{"compound": "PaUN2", "space_group": "P4/mmm", "method": "r²SCAN", "remark": "the magnetic order is undecided", "magnetization M [μB per atom]": 0.4}
{"compound": "LuRh3B2", "space_group": "No. 191", "method": "r²SCAN", "magnetization M [μB per atom]": 0.0}
{"compound": "K2PdC2", "space_group": "No. 164", "method": "HSE06", "calculated bandgap [eV]": 2.3, "lab value": "optical gap = 2.55 eV (at the absorption edge's inflection point, at an unstated temperature, by diffuse reflectance, on a powder)"}
{"compound": "Ru2TaGe", "space_group": "No. 12", "method": "a learned potential, harmonic, on a structure that the potential relaxed and DFT didn't", "MLIP-predicted lowest ω_opt(Γ) (< 0 if imaginary) [1/cm]": 78, "highest Γ-point phonon frequency without LO-TO splitting (machine-learning potential) [1/cm]": 280, "lowest cell-doubling zone-boundary phonon frequency (MLIP, imaginary modes shown as negative) [1/cm]": 48, "most negative phonon frequency (MLIP, 0 if no imaginary modes) [1/cm]": 0, "maximum phonon frequency (machine-learning potential) [1/cm]": 293, "first moment of the normalised phonon DOS from a machine-learned potential [1/cm]": 165}
{"compound": "Ca3Pd2H7", "space_group": "Immm", "method": "r2SCAN+rVV10", "volumetric mass density [g/cm3]": 4.17, "cohesive energy per atom [eV per atom]": 3.25, "DOS at EF [per eV per atom]": 0.176}
{"compound": "Ca2Cu2Br", "space_group": "No. 194", "system": "wavelength: 633, thickness: 10", "method": "r2SCAN+rVV10, for the best-conducting or the mean polarisation", "lowest plasmon energy for the most conductive or the average polarisation [eV]": 9.48}
{"compound": "LuTaC2", "space_group": "P4/mmm", "method": "r2SCAN+rVV10", "volume per atom [Å3/atom]": 12}
{"compound": "Te2IBr", "space_group": "C2/m", "method": "derived from a calculation of effective masses (r2SCAN on HSE06+D3's structure, without spin-orbit coupling)", "contrast in directionality between electrons and holes from r²SCAN": 22.0}